At the DFT (LDA) level, Zn₂NH [R3̄m] shows a calculated band gap E_g of 0.00 eV.

According to DFT (PBEsol), BaB2SnO6 [R-3] has a calculated band gap E_g of 3.82 eV.

According to MN15-L, GaAl₃N₄ [R3̄m] has a calculated band gap E_g of 4.56 eV. In experiments on Al0.75Ga0.25N (alloy, wurtzite, P63mc), the band gap is 5.25 eV (film, 300 K, deep-UV photoluminescence).

According to hybrid DFT (HSE06), CdZn₅S₄Te₂ [P3m1] has a calculated band gap E_g of 0.48 eV.

According to vdW-DF3-opt1, Ba₆SnGeO₂ [Fm3̄m] has a calculated band gap E_g of 0.00 eV.

At the DSH level, Cd₄Zn₄S₇Se [P3m1] shows a calculated band gap E_g of 2.19 eV.

According to hybrid DFT (HSE06), TaMoRu₃Pt₃ [P6̄m2] has a calculated band gap E_g of 0.00 eV.

At the DFT (LDA) level, yttrium fluoroselenide (YSeF) [P6₃mc] shows a calculated band gap E_g of 2.25 eV.

According to DFT (LDA), Zr₃S₂Se₄ [R3] (P = 0.5 GPa) has a calculated band gap E_g of 0.34 eV.

At the hybrid DFT (HSE06) level, Ga3AlPAs3 [P3m1] (+2% biaxial strain in the (0001) plane, other dimensions held) shows a calculated band gap E_g of 1.36 eV.

According to HISS, Al₅P₄Sb [I4̄] has a calculated band gap E_g of 2.34 eV.

According to MVS, YLuNi₂Sb₂ [P4̄m2] (m/n superlattice, m = 1, n = 1) has a calculated band gap E_g of 0.36 eV.